| compound | symmetry | functional | bulk modulus [GPa] | expt. |
|---|---|---|---|---|
| CsRbCa2Bi2 | No. 99 | MACE-MPA-0 (machine-learned potential) | 16 | - |
| hcp Ba | - | PBEsol | 8 | Ba (Im-3m): bulk modulus = 9.4 GPa (experimental value quoted from the phonon study of Mizuki et al. 1985) |
| YHfN | No. 187 | HSE06 | 122 | - |
| KNa2P | No. 225 | PET-OMat-S+D3(BJ) (machine-learned potential) | 26 | - |